First-principles data

Crystal & Space group & Case & experimental value & Functional & Calculated minimum direct band gap [eV] \\
\hline
orthorhombic Cs$_{2}$Pb$_{2}$Cl$_{3}$Br$_{3}$ & Pmmm & [010] axis strained uniaxially by +1.6% & unstrained CsPbBr1.5Cl1.5 (alloy, Pnma): band gap = 2.6 eV (diffuse reflectance) & HSE06@PBE & 2.067 \\
tetragonal PbTiO3 & P4mm & +1.6% uniaxial strain along [110], other dimensions held & - & r2SCAN & 2.896 \\